Calculated properties

A neutral Au vacancy (12-fold site) in NiAu3 (space group P4/mmm) (32-atom cell, Au-rich) was studied in r2SCAN, where its formation energy equals 0.6 eV. The (100) surface of CaMnIrGe2 (space group I-4m2) (8.0 Å film) was studied in r2SCAN, where its mean distance to the nearest neighbour equals 2.561 Å, its distance between the film's outermost nuclei equals 6.604 Å and its shortest distance between two atoms equals 2.400 Å. Within r2SCAN, Ba2BiSbO6 (space group C2/m) is found to have a volume of 16 Å³/atom. In experiments on it, the volume is 15.54 Å³/atom (diffraction). orthorhombic WTi2VO8 (space group Cmmm, orthorhombic) was studied in r2SCAN (remark: not the ground state), where its density of states within about 0.4 eV of the Fermi level equals 0.333 states/eV per atom, its spin polarisation near the Fermi level equals 58.25 % and its largest spin moment on one atom equals 1.823 μB. TlKS (space group Pnma) was studied in optB88-vdW (remark: doubtful: it relaxed to a cell whose proportions differ from the given one's by over 8%), where its electron effective mass equals 0.45 m_e. P on the O site (site 2 of 2) in orthorhombic LaGaO3 (1/24 substitution) was studied in r2SCAN+D3(BJ)-ATM (remark: doubtful: the cells may differ in a second way, such as a distortion that only some of them made, so their differences needn't come from the stated change), where its calculated widest gap near the Fermi level equals 1.873 eV and its calculated gap between filled and empty levels equals 0.859 eV. Experimentally, undoped LaGaO3 (Pnma) has a band gap of 4.4 eV. Within r2SCAN, monoclinic Au5Zn2 (space group C2/c, monoclinic) is found to have a calculated band gap of 0.0 eV. Within HSE06, tetragonal ScBiSe (space group P4/nmm, tetragonal) is found to have a density of states within about 0.2 eV of the Fermi level of 0.395 states/eV per atom. Within HSE12, Zr substituting for Nb in L12 NbRu3 (space group Pm-3m) (25% Zr) is found to have a density of states within about 0.4 eV of the Fermi level of 0.758 states/eV per atom. The (010) surface plane of monoclinic RhNiCu2 (space group C2/m, monoclinic) (t_film = 5.1 Å) was studied in HSE06, where its calculated band gap equals 0.0 eV. Within LDA, Cl on the O site (next to 2 Ru) in orthorhombic Ba2TaRuO6 (space group Cmmm, orthorhombic) (1/18 substitution) is found to have a density of states within about 0.4 eV of the Fermi level of 0.273 states/eV per atom, a spin polarisation near the Fermi level of -1.04 %, a net spin moment of the cell of 1.833 μB and a largest spin moment on one atom of 0.679 μB. A neutral vacant W site in orthorhombic WMoRh2Co4 (space group Amm2, orthorhombic) (calculated in a cell of 32 atoms) was studied in PBEsol+DMFT, where its largest lasting moment of a d shell in the paramagnet equals 0.538 μB and its largest instantaneous moment of a d shell equals 1.793 μB.